Computed values

As measured, NbN (P-6m2) has a volume of 10.44 Å³/atom (diffraction). Within PET-OMat-S (machine-learned potential), WC-type niobium nitride is found to have a V/N of 11 Å3/atom. Within r2SCAN meta-GGA, a neutral S-on-Se antisite in SnSeS (Imma) (24-atom cell, from the pure elements) is found to have a ΔEf of -0.1 eV. Within HSE06@PBE, ordered Ge0.5Si0.5O2 (110) (I4_1md, No. 109) (thickness t = 8.7 Å) is found to have a calculated band-gap energy of 4.6 eV. An atomically thin sheet of ordered W0.5Mo0.5STe (Cm, No. 8) (layer number N = 1) was studied in LAK (remark: doubtful), where its ionization energy equals 4.4 eV. Within DFT-LDA, titanium tantalum niobium carbide (TiTaNbC3) (P3m1, No. 156) is found to have a bulk modulus K of 322 GPa. Within PET-MAD-S 1.6 (machine-learned potential), rock-salt rubidium bromide (001) (thickness t = 13.6 Å) is found to have a surface energy σ of 0.1 J m⁻². The (100) surface of PVO4 (I-4) (10.5 Å film) was studied in DFT (PBE), where its surface energy σ equals 0.6 J m⁻². ordered Ba0.5Sr0.5TiO3 (Fm-3m, No. 225) was studied in WC (remark: doubtful: the cell and its end members may not have kept one structure), where its mixing energy relative to SrTiO3 and BaTiO3 in the I4/mcm structure equals 8.127 meV/atom. Experiment gives Rb2SnCl6 (Fm-3m) an optical gap of 4.42 eV (powder, diffuse reflectance). vacancy-ordered double perovskite rubidium hexachlorostannate was studied in HSE06@PBE, where its calculated width of the largest electronic gap close to EF equals 3.897 eV and its calculated energy gap between occupied and unoccupied states equals 3.897 eV. Ti4Ru2C3N3 (Pm, No. 6) was studied in DFT (PBE), where its V/N equals 10 Å3/atom. Within DFT (PBEsol), a (10-10)-oriented film of zinc telluride (ZnTe) (with a thickness of about 7 Å) is found to have a cell length a of 4.269 Å, a b-axis lattice constant of 7.029 Å, a mean nearest-neighbour distance of 2.560 Å and a thickness d from the bottommost to the topmost atom of 5.460 Å. In2GaAlAs2N2 (Pm) was studied in DFT-LDA, where its density of states within about 0.4 eV of the Fermi energy equals 0.091 states/eV per atom and its mixing energy relative to In2GaAlN4 and In2GaAlAs4 in the Pm structure equals 149.0 meV/atom.